DFT results

Within MACE-MPA-0 (machine-learned potential), CoAl₅ (P3̄m1) is found to have a C44 of 32.91 GPa, a Voigt-Reuss-Hill Poisson ratio ν_VRH of 0.333, a polycrystalline P-wave velocity of 6.171 km/s, a transverse acoustic velocity v_T in polycrystalline form of 3.086 km/s and a Debye temperature from elastic constants of 418.4 K.
Within hybrid DFT (HSE06), S substituting for O in Ba2IrO4 (P4/mmm) (1 in 16) (remark: not the ground state) is found to have a calculated maximum bandgap in the neighbourhood of the Fermi energy of 1.533 eV, a calculated electronic gap between occupied and empty levels of 1.533 eV, a net μ_spin per cell of 12 μ_B and a largest local spin magnetic moment μ_spin of 1.413 μ_B. Measurements on Ba2IrO4 (I4/mmm) find a band gap of 0.11 eV (film, 295 K, optical absorption edge).
Ti₃Sn (Pm3̄m) was studied in hybrid DFT (HSE06), where its density of states within about 0.4 eV of the Fermi energy equals 0.897 states/eV per atom.
Within hybrid DFT (HSE06), As replacing Se (AsSe) in chalcopyrite CuGaSe₂ (1 out of 16) is found to have a calculated maximum bandgap in the neighbourhood of the Fermi energy of 1.188 eV and a calculated electronic gap between occupied and empty levels of 0.000 eV. Experimentally, undoped CuGaSe2 (chalcopyrite, I-42d) has a band gap of 1.63 eV (298 K, one of two listed values).
Within rMS-RPBEl, the (001) surface of MgZrTiO5 (C2/m) (10.2 Å film) is found to have an EA of 3.42 eV.
The (100) surface of Ag₈In (I4/mmm) (thickness t = 13.0 Å) was studied in HSEsol (remark: doubtful: it includes the strain energy of another functional's geometry), where its surface energy per unit area equals 1.08 J m⁻².
Within DFT (r2SCAN), Co substituting for Li in Li2CrO2F (P-3m1) (1 in 8) (remark: not the ground state) is found to have a unit cell dimension a of 2.920 Å, a unit cell dimension c of 7.077 Å, an average distance from the dopant site to its 6 nearest neighbors of 2.127 Å and a volume change per atom of 1.540 %.
A neutral vacant Sn site (VSn) in Ag₂SnSbTe₄ (P2/m) (32-atom supercell, referenced to the pure elements) was studied in DFT (LDA) (remark: doubtful: it includes the strain energy of another functional's geometry), where its energy of formation equals 1.68 eV.
Within DFT-PBEsol, TiI₂O₇ (Cmc2₁) is found to have a unit cell dimension a of 10.25 Å, a unit-cell parameter b of 7.906 Å and a unit cell dimension c of 7.145 Å.
La replacing Ca (LaCa) in Sr₂Ca₆Ir (Fm3̄m) (1 out of 24) was studied in r²SCAN+SOC, where its density of states within about 0.4 eV of the Fermi energy equals 0.889 states/eV per atom.
A neutral vacant W site (VW) in Zr₃WN₆ (Cmc2₁) (40-atom supercell, referenced to the pure elements) was studied in hybrid DFT (HSE06) (remark: doubtful: it includes the strain energy of another functional's geometry), where its energy of formation equals 4.54 eV.
The (110) surface of NbMnIrAl (F-43m) (10.7 Å film) was studied in DFT-PBEsol, where its calculated electronic band gap equals 0.00 eV.